Computed values

monoclinic hafnium(IV) oxide [P2$_1$/c]; HSE06; computed smallest direct gap: 5.773 eV [experimental value: smallest direct gap 5.61 eV (monoclinic, powder, 300 K, diffuse reflectance)]
AlAsO$_4$ (aluminum orthoarsenate) [P2$_1$]; MGGAC; computed smallest direct gap: 5.646 eV
Fe$_2$Al$_3$Ga [C2], +0.5% biaxial strain in the (001) plane; LDA; computed smallest direct gap: 0.618 eV
α-silver aluminium oxide, +1.6% biaxial strain in the (10-10) plane; r²SCAN+D4; computed smallest direct gap: 3.155 eV